Computed values

Crystal  Space group  Functional  Result  measured
trigonal As2 Ge2 Te5  P-3m1, trigonal  rev-vdW-DF2  formation energy -0.04 eV/atom  -
monoclinic Ga2 O1 Y6  P2₁/c, monoclinic  r2SCAN meta-GGA  magnetic moment 0.44 μB/atom  -
hexagonal Os1 Re1  P-6m2, hexagonal  r2SCAN meta-GGA  calculated band gap 0.00 eV  -
β-silver telluride  -  r2SCAN meta-GGA  volume 23.1 Å³/atom  volume 22.58 Å³/atom (295 K, diffraction)